Calculated properties

At the r2SCAN+rVV10 level, KY<sub>2</sub>CuS<sub>4</sub> (space group Cmcm) shows an atomic volume of 22 A^3/atom. Experiment gives it a volume of 22.50 Å³/atom (diffraction).
At the HSE06 level, Ba<sub>2</sub>MgH<sub>6</sub> (space group P-3m1) shows a calculated minimum direct band gap of 3.97 eV and a calculated band gap including spin-orbit coupling of 3.89 eV.
At the HSE06 level, Ti<sub>8</sub>Sn<sub>16</sub>O<sub>47</sub>S (space group Amm2) shows an atomic volume of 12 A^3/atom.
According to r2SCAN, a (10-11) slab of Ba<sub>3</sub>Pd<sub>2</sub> (space group R-3) has a vacuum work function of 2.4 eV.
According to HSE06, In4SnS8 (space group R3m) has a calculated minimum direct band gap of 1.37 eV. As measured, In4SnS8 (Fd-3m) has a band gap of 2.0 eV (approximate).
At the DD-r2SCANH with spin-orbit coupling level, In<sub>2</sub>SeS<sub>2</sub> (space group Cm) shows a lowest direct band-to-band transition energy minus band gap in DD-r2SCANH of 0.37 eV.
According to r2SCAN+rVV10, ordered In<sub>0.25</sub>Ga<sub>0.75</sub>Te (space group P2/m) has a magnetization M of 0.0 μ_B/atom.
At the r2SCANh level, Ni2Pd5O12 (space group P2/m) shows an atomic volume of 12 A^3/atom.
At the r2SCAN level, a (1 1 1) slab of IrGa<sub>2</sub> (space group Fm-3m) shows a DFT-r2SCAN adsorption energy of atomic hydrogen of -0.34 eV.
At the r2SCAN level, Ru<sub>3</sub>Ga (space group P6<sub>3</sub>/mmc) shows an atomic volume of 14 A^3/atom.
According to r2SCAN+rVV10, the point defect V<sub>Cu</sub><sup>0</sup> in PdCu<sub>2</sub>Be<sub>3</sub> (space group P-3m1) (Cu-rich) has a formation enthalpy of 1.2 eV.
According to G₀W₀@r2SCAN (with r2SCAN's spin-orbit coupling added), Zn<sub>2</sub>As<sub>2</sub>O<sub>7</sub> (space group Fdd2) has a calculated G0W0+SOC direct band gap of 5.35 eV and a lowest direct bandgap relative to the fundamental bandgap (one-shot GW with spin-orbit interaction) of 0.07 eV.
According to HSE06, MgMnTa<sub>4</sub>O<sub>12</sub> (space group Cmmm) has a magnetization M of 0.0 μ_B/atom.
At the r2SCAN level, Ir<sub>2</sub>SnSb (space group P-6m2) shows a mass density of 13.34 g/cm³, an energy above the convex hull of competing phases of 27 meV per atom, a cohesive energy of 5.28 eV/atom and a density of states at the Fermi energy of 0.41 per eV per atom.
At the r2SCAN+rVV10 level, CsAgHfSe<sub>2</sub>S (space group P2<sub>1</sub>/m) shows an atomic volume of 27 A^3/atom.
According to r2SCAN+rVV10, H<sub>2</sub>SiCO (space group Pnma) has a formation energy per atom of -1.1 eV/atom.